PET-OMAD-S+D3(BJ) (machine-learned potential) gives cubic AlAs a volume of 22.2 Å³ per atom. When it is measured, the volume is 22.67 Å³/atom (diffraction).